Simulation summary

AgAlCl4 (P-42c) | PBEsol | calculated E_gap: 3.4 eV
AsI3 (P-31m) | HSE06 | calculated E_gap: 2.5 eV; vs measured: AsI3 (R-3): band gap = 2.31 eV (90 K, indirect, optical absorption)
Si2Bi3PO14 (P1) | HSE06+D3(BJ) | calculated E_gap: 1.6 eV
FeCrSiGe (P21) | LDA | calculated E_gap: 0.0 eV
AlBNP (P-6m2) | LDA | calculated E_gap: 0.6 eV
mixed-valence perovskite AuCsI3, +2.4% isotropic strain within the (100) plane | LDA | calculated E_gap: 0.6 eV; vs measured: unstrained AuCsI3 (distorted perovskite, I4/mmm): optical gap = 1.31 eV (optical reflectivity)
ordered Mg0.5Cd0.5S (P3m1), -3% strain along [11-20], no Poisson relaxation | PBE0@PBE | calculated E_gap: 3.7 eV
InGaAl2P4 (P-42m), -3.6% uniaxial strain along [001], other dimensions held | PBEsol+SOC | calculated E_gap: 1.5 eV
ordered In0.75Ga0.25Te (I422), at 1 GPa | r²SCAN (remark: doubtful: the gap is so narrow that the bands may be crossed or inverted) | calculated E_gap: 0.1 eV
NbO6Pb2Zr (P4/mmm), strained +1.2% in shear between [110] and [001] | PBEsol | calculated E_gap: 0.0 eV
AuCu3Sn4 (P2/m), +3% strain along [100], no Poisson relaxation | PBEsol | calculated E_gap: 0.0 eV
O7Sr2Ta2 (Fd-3m), at the lattice parameters of Ca2Ta2O7 | HSE06@PBE | calculated E_gap: 3.5 eV; vs measured: unstrained O7Sr2Ta2 (Cmcm): band gap = 4.6 eV
CsI3Pb (I4/mcm), uniaxial strain ∥ [100]: +2.4% | HSE06@PBE | calculated E_gap: 1.9 eV
In3As2Sb (Imm2) | rSCAN | calculated E_gap: 0.0 eV
CdH2O2 (P3m1) | LDA | calculated E_gap: 1.0 eV; vs measured: CdH2O2 (P-3m1): band gap = 4.45 eV (nanostructure, 40 nm, optical absorption)
GaS, sheet, uniaxial strain ε_yy = +1%, y in-plane and ⊥ shortest lattice vector | r²SCAN | calculated E_gap: 2.7 eV
F3MgRb (Pm-3m), at the lattice parameters of CsMgF3 | GW (G0W0@PBE) | calculated E_gap: 10.6 eV
N4NbSc2Ta (P3m1), at 7.5 GPa | LDA | calculated E_gap: 0.0 eV
In2NiSn (P3m1) | PBE | calculated E_gap: 0.0 eV
ordered CdSe0.2Te0.8 (I4/mmm) | HSE06 | calculated E_gap: 0.0 eV; vs measured: CdSe0.2Te0.8 (alloy, F-43m): band gap = 1.43 eV (photoluminescence)
AuB3O6 (C2), at the lattice parameters of LaB3O6 | r²SCAN | calculated E_gap: 0.0 eV
rock-salt HRb | PBE0@PBE | calculated E_gap: 4.6 eV; vs measured: optical gap = 4.91 eV (at an unstated temperature, by optical transmission)
Na2O3Pt (Fddd) | HSE06@PBE | calculated E_gap: 3.1 eV
BrCdCsI2 (Pmmm), uniaxial strain ∥ [010]: +2.4% | PBEsol | calculated E_gap: 1.3 eV
LaBi3 (Pm-3m) | PBEsol | calculated E_gap: 0.0 eV
O3SiZn (R32), +2% isotropic strain within the (0001) plane | HSE06@PBE | calculated E_gap: 4.9 eV
K4P2Zn (C222_1), +1.5% isotropic strain within the (001) plane | HSE06@PBE | calculated E_gap: 1.8 eV
alpha-Zr, +2% strain along [11-20], no Poisson relaxation | PBE | calculated E_gap: 0.0 eV; vs measured: unstrained Zr (P63/mmc): band gap = 0 eV (a metal, no gap)
B20 GeRu, uniaxial strain ∥ [110]: -2% | HSE06@PBE (remark: doubtful: the gap is so narrow that the bands may be crossed or inverted) | calculated E_gap: 0.1 eV; vs measured: unstrained GeRu (B20 cubic, P213): band gap = 0.15 eV (ceramic, electrical resistivity)
NbW3S8 (P-6m2), at 1 GPa | GFN1-xTB (tight binding) | calculated E_gap: 0.0 eV
BIn2N3 (Cmc2_1) | PBE | calculated E_gap: 1.0 eV
CoRhRu2 (Pmm2), +2% isotropic strain within the (001) plane | r²SCAN | calculated E_gap: 0.0 eV